First-principles data

orthorhombic SrCuO2, P = 7.5 GPa / PET-MAD-S 1.6 (machine-learned potential) (remark: without LO-TO splitting) / highest optical phonon frequency at Γ 618 cm^-1 [experimental value: SrCuO2 (Cmcm) at ambient pressure: highest zone-centre phonon = 580 cm⁻¹ (single crystal, polarized far-infrared reflectivity fit)]
La3SbBiAs (#15) / GGA-PBEsol / N(E) within ~0.4 eV of EF 0.219 states/eV per atom
CdTlAsSe (#160) / r²SCAN / average volume per atom 30 Å³/atom
Ag3InSb2 (#139) / HSE (remark: doubtful) / N(E) within ~0.2 eV of EF 0.319 states/eV per atom
monoclinic Y2O3, uniaxial strain ε = +1.5% along [100] / GGA-PBEsol / calculated band-gap energy 4.0 eV [experimental value: unstrained Y2O3 (Ia-3): band gap = 5.7 eV]
ZrNb (Pm-3m) / LDA / calculated band-gap energy 0.0 eV
TaIrRhAl (I-4m2) / GGA-PBEsol / bulk modulus B 257 GPa
2H-SiC (P63mc), -1.2% uniaxial strain along [1-100] / Tersoff (force field) / average volume per atom 10 Å³/atom [experimental value: unstrained SiC (P63mc): volume = 10.34 Å³/atom (diffraction)]
Fe2CoSn (#216) / HSE / calculated band-gap energy 0.0 eV
CsTlTaSI5 (#44) / RS-DDH / calculated band-gap energy 2.5 eV
TaMo3Au2 (#38) / GGA-PBEsol / N(E) within ~0.2 eV of EF 0.719 states/eV per atom
CaO2 (#33), (001) biaxial strain, ε = -1% / r2SCAN+D3(BJ)-ATM / strain energy 1.273 meV per atom / average in-plane stress (tensile positive) -1.667 GPa
Ca2MoO5 (#5), P = 6 GPa / HSEsol (remark: without LO-TO splitting) / highest optical phonon frequency at Γ 867 cm^-1
V2Fe3Al (#123) / v2-sregTM / net spin moment 0.2 Bohr magnetons per atom
La4Ir4NiPd (#12) / r2SCAN-L / N(E) within ~0.4 eV of EF 0.622 states/eV per atom
Ca3Zn (#187) / r²SCAN / ΔHf 0.0 eV atom⁻¹